First-principles data

| Formula | Symmetry | Method | Remark | Result | measured |
|---|---|---|---|---|---|
| orthorhombic elemental iodine | - | BLYP | it relaxed far from the starting structure | cell volume per atom 105 Å3/atom | volume 41.15 Å³/atom (100 K, diffraction) |
| anatase titanium(IV) oxide | I4_1/amd | RPBE | - | frequency of the highest optical mode at Γ with LO–TO splitting 793 cm⁻¹ | - |
| altaite (lead monotelluride) | - | LDA | - | ΔE_f -0.4 eV atom⁻¹ | formation enthalpy -69.5 kJ/mol |
| MoPt | Pmma | MS2 | - | length of lattice vector a 4.455 Å; lattice constant b 2.714 Å; cell length c 4.922 Å | a = 4.475, b = 2.729, c = 4.914 Å (on the paper's own axes) |